Computed values

C4HfSi3 (No. 156) by DFT-r2SCAN -> harmonic average of the effective mass of holes over crystal directions 2.310 m0
CuGeLa (No. 194) by WC (remark: doubtful) -> electronic DOS in a window of about ±0.2 eV centered on the Fermi energy 0.252 states/eV per atom
C6MoNb3Ta2 (No. 156), -1% (11-20) biaxial strain by DFT-PBEsol -> strain component in the direction normal to (11-20) 0.605 %
CdNaO2 (No. 123) by DFT-PBE -> compression modulus 90 GPa
MnPS3 (C2/m), +0.75% uniaxial strain along [010] by DFT (LDA) -> magnetic moment per atom 0.00 μB/atom
HfLaNaO6Sn (No. 216) by DFT-r2SCAN -> density ρ 6.926 g/cm³, average nearest-neighbour interatomic distance 2.191 Å, lattice parameter a 8.105 Å, ⟨d⟩ from the Sn site to its 6 NNs 2.022 Å
H2NNa (No. 82), at a pressure of 2 GPa by DFT-PBEsol -> theoretical band-gap energy 2.11 eV
LiRu2Ta (No. 225) by MACE-MPA-0 (machine-learned potential) -> polycrystalline shear modulus in the Voigt-Reuss-Hill approximation 80.77 GPa, Young's modulus (Voigt–Reuss–Hill average) 209.1 GPa, elastic stiffness coefficient c11 300.1 GPa, elastic stiffness coefficient c12 104.3 GPa, elastic stiffness coefficient c44 71.00 GPa, polycrystalline Poisson's ratio ν (Hill average) 0.294
NbWCo4 (F-43m) by MACE-MPA-0 (machine-learned potential) -> average volume per atom 12.4 A^3/atom
ordered AlP0.25As0.75 (No. 38) by PBE+D3 (remark: doubtful: it includes the strain energy of another functional's geometry) -> relative energy E_rel (reference: I-42m ordering) 3.106 meV/atom
AsBGaN (No. 156), in the AlBNAs lattice by rev-vdW-DF2 -> theoretical band-gap energy 0.00 eV
W2MoS4Se2 (P3m1), -2% uniaxial strain along [0001] by HSE06@PBE -> theoretical band-gap energy 1.05 eV
GeSe, sheet by PBE+D3 (remark: doubtful) -> ionization energy 5.28 eV
BCoFe3La (No. 191) by DFT-PBE -> magnetic moment per atom 1.13 μB/atom
ordered Mg0.4Zn0.6O (No. 160), at a pressure of 4.5 GPa by rigid-ion Morse (force field) -> average volume per atom 11.5 A^3/atom
ThMn12-type Be12Ti by PET-OMat-S (machine-learned potential) -> average volume per atom 8.6 A^3/atom
h-BN (No. 194), -0.75% (0001) biaxial strain by rev-vdW-DF2 (remark: without LO-TO splitting) -> highest optical phonon frequency at Γ 1388 cm^-1 [lab value: unstrained BN (hexagonal, AA' stacking, P63/mmc): highest zone-centre phonon 1366 cm⁻¹ (Raman spectroscopy)]
Au3Cu3Sn2 (No. 166) by MACE-MPA-0 (machine-learned potential) -> average volume per atom 17.3 A^3/atom
In4PN3 (P-43m) by DFT-PBEsol -> compression modulus 110 GPa
Al3B4N6P (Imm2), +3% biaxial strain in the (100) plane by DFT-PBE -> lattice parameter a 2.731 Å, lattice parameter b 2.959 Å, cell length c 31.24 Å, density ρ 3.147 g/cm³, average nearest-neighbour interatomic distance 1.722 Å, shortest bond length from B to its first coordination sphere 1.621 Å
antiperovskite CGaMn3 by SevenNet-l3i5 (machine-learned potential) -> average volume per atom 11.2 A^3/atom [lab value: volume 11.83 Å³/atom (diffraction)]
BGaP2 (No. 160), -0.8% (0001) biaxial strain by PET-OMat-S (machine-learned potential) -> average volume per atom 15.9 A^3/atom
B2FeNi3 (No. 42), +0.75% (100) biaxial strain by DFT-PBEsol -> magnetic moment per atom 0.38 μB/atom
CdMnO6Ti2 (No. 148), ordered R-3 structure with 100% unlike-atom pairs by DFT-PBE -> density ρ 5.138 g/cm³, average nearest-neighbour interatomic distance 1.946 Å, lattice parameter a 5.233 Å, cell length c 29.36 Å
Bi2SeTe2, sheet, +1.6% in-plane biaxial strain by DFT-PBEsol -> harmonic average of the effective mass of holes over crystal directions 0.574 m0, elastic strain energy 3.698 meV/atom, mean normal membrane stress (tension positive) 1.169 N/m
Ba2O6ScTa (No. 123), +1.5% (110) biaxial strain by revPBE -> theoretical smallest direct gap 1.331 eV [lab value: unstrained Ba2O6ScTa (Fm-3m): band gap 4.66 eV (powder, diffuse reflectance)]
Mn2IrCoGe2 (P-6m2) by PET-OMat-S (machine-learned potential) -> average volume per atom 13.6 A^3/atom
Al2GaInSe6 (No. 6), [001]–[010] shear strain: +1.5% by PBE0@PBE -> theoretical band-gap energy 2.45 eV
Ge2SnTe3 (No. 123), at a pressure of 6 GPa by PET-OMat-S (machine-learned potential) -> average volume per atom 26.0 A^3/atom
hexagonal FeGeNi by DFT-PBEsol (remark: not the ground state) -> average volume per atom 11.6 A^3/atom
alpha-cristobalite O2Si (No. 92), [110]–[001] shear strain: +1.5% by MACE-MPA-0+D3(BJ) (machine-learned potential) (remark: without LO-TO splitting) -> highest optical phonon frequency at Γ 1145 cm^-1 [lab value: unstrained O2Si (P41212): highest zone-centre phonon 1196 cm⁻¹ (powder, infrared spectroscopy)]
CrMo3N4 (No. 164), uniaxial strain ε = +1.6% along [1-100] by DFT-PBEsol -> average volume per atom 9.4 A^3/atom